Computed values

According to DFT (r2SCAN), the (110) surface of Sr5CaZn4 (space group P4/mmm) (5.4 Å film) has a mean distance to the nearest neighbour of 3.205 Å, a distance between the film's outermost nuclei of 3.061 Å and a shortest distance between two atoms of 3.137 Å. At the TM level, an ordered ZrIn0.5Al0.5(100) slab (space group I-4m2) (10.4 Å film) shows a calculated band gap of 0.00 eV. According to DFT-LDA, Bi substituting for Te (site 3 of 3) in Mg4Zn4S5Te3 (space group P3m1) (1 in 9) (remark: doubtful) has a net spin moment of the cell of 0.077 μB and a largest spin moment on one atom of 0.017 μB. Experiment gives undoped In2S3 (I41/amd) a band gap of 2.12 eV (powder, optical characterisation). According to DFT (r2SCAN), Ir incorporated on the In sublattice (Ir_{In}) in ε-indium sulphide (1 in 12) has a calculated widest gap near the Fermi level of 0.787 eV and a calculated gap between filled and empty levels of 0.787 eV.